Computed values

Within PBE+U, ReCrO4 (C2/m) is found to have a volume of 10.8 Å³/atom. Experiment gives it a volume of 10.23 Å³/atom (diffraction).

Within MACE-MPA-0 (machine-learned potential), orthorhombic Ta10Ge3Si3 (Fmm2) (+0.8% strain applied along the [100] axis) is found to have a volume of 16.2 Å³/atom.

Within r2SCAN+rVV10, half-Heusler YNiBi (F-43m) (+3% biaxial strain in the (001) plane) is found to have a volume of 23.1 Å³/atom.

Within PBE, rutile-type ZrO2 (P4_2/mnm) is found to have a volume of 13.1 Å³/atom. In experiments on ZrO2 (P21/c), the volume is 11.70 Å³/atom (diffraction).

Within r2SCAN+D3(BJ), Ga2S2Te (I41md) (+2.4% biaxial strain in the (001) plane) is found to have a volume of 26.3 Å³/atom.

Within MACE-MPA-0 (machine-learned potential), rhombohedral AuBiAsCl (R3m) (remark: doubtful: it relaxed to a cell whose proportions differ from the given one's by over 8%) is found to have a volume of 30.8 Å³/atom.

rhombohedral FeMnO3 (R-3) was studied in PBE, where its volume equals 10.0 Å³/atom.

Within LDA, zinc-blende GaN is found to have a volume of 11.2 Å³/atom. When GaN (P63mc) is measured, the volume is 11.52 Å³/atom (diffraction).

MgZn3S4 (Pm) (+2.4% uniaxial strain along [010]) was studied in RPBE, where its volume equals 22.3 Å³/atom.

Within r²SCAN, TiWAl (P-6m2) is found to have a volume of 15.8 Å³/atom.

Within SevenNet-0+D3(BJ) (machine-learned potential), MgZrO3 (R3c) is found to have a volume of 11.7 Å³/atom.

Zr2CSn MAX phase (P6_3/mmc) was studied in r²SCAN, where its volume equals 18.1 Å³/atom.